Calculated properties

Crystal & Space group & System & lab value & Theory & Remark & Result \\
\hline
YNaSTe & R3m & - & - & HSE06 hybrid DFT & - & frequency of the lowest Γ-point optical mode (negative values denote imaginary frequencies) 80.57 cm^-1 \\
VMn₃Ge₂C₂ & P3m1 & - & - & r2SCAN meta-GGA & - & density of states within about 0.2 eV of the Fermi energy 0.312 states/eV per atom; degree of spin polarisation around EF -47.53 %; maximum local spin moment 2.384 μB \\
MgAl2Se4 & R-3m & - & - & r2SCAN+D3(BJ) & - & formation energy per atom -1.1 eV per atom \\
LaN2 & C2/c & - & - & r2SCAN meta-GGA & - & unit cell dimension a 6.728 Å; lattice parameter b 4.125 Å; length of lattice vector c 6.514 Å; ρ_calc 6.306 g cm⁻³; avg. NN distance rNN 1.656 Å; conventional unit cell angle β 103.5 degrees \\
HgZn₃S₃Se & R3m & - & - & Stillinger-Weber (force field) & - & frequency of the lowest Γ-point optical mode (negative values denote imaginary frequencies) 45.31 cm^-1 \\
Mg₂HgZn₂Se₅ & I4̄m2 & at 1.5 GPa & - & r2SCAN meta-GGA & - & average volume per atom 25 Å³/atom \\
TlAsF₆ (thallium hexafluoroarsenate) & R3̄ & +3% equibiaxial strain in (112̄0) & - & r2SCAN meta-GGA & doubtful: two programs disagree under PBEsol & theoretical minimum direct band gap 5.689 eV \\
ScTaP₂ & R3̄m & - & - & HSEsol+SOC & - & theoretical band gap 0.0 eV \\
Ca2PtGaO6 & R-3 & at 8 GPa & - & r2SCAN meta-GGA & - & frequency of the lowest Γ-point optical mode (negative values denote imaginary frequencies) 69.24 cm^-1 \\
ordered In₀.₅Ga₀.₅P & R3m & lattice parameters set to InGaAs₂ values & unstrained In0.5Ga0.5P (alloy, F-43m): band gap = 1.92 eV (298 K, totally disordered alloy, near 1:1 Ga:In) & HSE06 hybrid DFT & - & theoretical minimum direct band gap 0.901 eV \\
Co₄AlIn₂Ge & Pmmm & +3% equibiaxial strain in (001) & - & DFT-LDA & - & density of states within about 0.2 eV of the Fermi energy 0.580 states/eV per atom; degree of spin polarisation around EF 21.52 %; maximum local spin moment 0.620 μB \\
AlVO4 & F-43m & at 1.5 GPa & - & r2SCAN meta-GGA & - & average volume per atom 21 Å³/atom \\
NiPtTe₁₀ & C2/m & - & - & r2SCAN meta-GGA & - & formation energy per atom -0.1 eV per atom \\
HfTaNbAu & F-43m & - & - & HSE06 hybrid DFT & - & C44 76.51 GPa; isotropic Poisson ratio (VRH) 0.340; longitudinal sound speed in the polycrystalline material 4.199 km s⁻¹; aggregate shear-wave velocity VS 2.066 km s⁻¹; elastic Debye temperature θD 261.9 K \\
MnTiNbAu & P4mm & - & - & PET-OMat-S (machine-learned potential) & - & K0 135 GPa \\
Si5C3Sn2 & Imm2 & - & - & optB88-vdW & - & theoretical band gap 0.0 eV \\
Cu₂AuIn₂ & P3m1 & - & - & WC & - & average volume per atom 17 Å³/atom \\
SnGe & P-3m1 & at 1 GPa & - & GFN1-xTB (tight binding) & without LO-TO splitting & maximum zone-center phonon frequency (no LO-TO splitting) 234 cm^-1 \\
KNaMgZnP₂ & Pmm2 & - & - & r2SCAN+D3(BJ) & - & highest phonon frequency at q = 0 for the cell used in the calculation 356.2 cm^-1; mixing energy relative to KNaMg₂P₂ and KNaZn₂P₂ in the P4mm structure -6.289 meV/atom \\
Au6TaNbS8 & P-4m2 & - & - & DFT (PBEsol) & - & formation energy per atom -0.4 eV per atom \\
TaNbV2C2 & P3m1 & - & - & MACE-MPA-0 (machine-learned potential) & without LO-TO splitting & maximum zone-center phonon frequency (no LO-TO splitting) 536 cm^-1 \\
La₂PtS & R3̄m & lattice parameters set to La₂PtSe values & - & r2SCAN+SOC & - & density of states within about 0.2 eV of the Fermi energy 0.577 states/eV per atom; average Fermi velocity 2.176 10⁵ m/s \\
KGaSi & P6̄m2 & - & - & r2SCAN meta-GGA & - & unit cell dimension a 4.147 Å; length of lattice vector c 5.444 Å; ρ_calc 2.804 g cm⁻³; avg. NN distance rNN 2.805 Å \\
MgTa₂O₆ (magnesium tantalate) & Imm2 & - & MgTa2O6 (P42/mnm): volume = 11.38 Å³/atom (diffraction) & DFT (PBEsol) & - & average volume per atom 12 Å³/atom \\
Mg₂SnO₄ (magnesium orthostannate) & P3̄m1 & - & - & HSE06 hybrid DFT & - & theoretical minimum direct band gap 3.725 eV \\
Mg2PAs3 & Cmc21 & - & - & PBEsol+U & - & average volume per atom 24 Å³/atom \\
HfPbSe3Te & P3m1 & +2.4% biaxial strain in the (0001) plane & - & rVV10 & - & average volume per atom 29 Å³/atom \\
Cs2K2SSe & R3m & - & - & DFT (PBEsol) & - & theoretical band gap 1.9 eV \\
La₂CuGeAl₆ & P4mm & - & - & r2SCAN meta-GGA & - & ρ_calc 4.741 g cm⁻³; avg. NN distance rNN 2.682 Å; unit cell dimension a 4.270 Å; length of lattice vector c 11.06 Å; average distance from the Ge site to its 5 nearest neighbors 2.649 Å \\
CdTa₂O₆ (cadmium metatantalate) & Imm2 & - & - & N12 & doubtful & electron effective mass m* 0.77 m_0 \\
TaNb₂Os₃Rh₆ & C2/m & - & - & HSE06 hybrid DFT & - & average volume per atom 14 Å³/atom \\
LuTi₂Ga₄ & I4/mmm & - & - & DFT-LDA & - & theoretical band gap 0.0 eV \\